Computed values

Calculations on Sb2Se2Te (space group R-3m) with rev-vdW-DF2 yield a lattice constant a of 4.158 Å, a lattice constant c of 28.99 Å, a density of 6.073 g/cm³, a mean distance to the nearest neighbour of 2.905 Å, a shortest distance from Sb to its first shell of neighbours of 2.839 Å and a longest distance from Sb to its first shell of neighbours of 3.169 Å. In the lab, it shows a = 4.115 Å (tetradymite type).

With r²SCAN, we obtain for chalcopyrite-type zinc tin antimonide a lattice constant a of 6.311 Å, a lattice constant c of 12.67 Å, a density of 5.628 g/cm³, a mean distance to the nearest neighbour of 2.692 Å, a shortest distance from Sb to its first shell of neighbours of 2.645 Å and a longest distance from Sb to its first shell of neighbours of 2.834 Å. Measurements on it find a = 6.284, c = 12.556 Å (295 K, powder XRD) and a density of 5.752 g/cm³ (chalcopyrite, X-ray).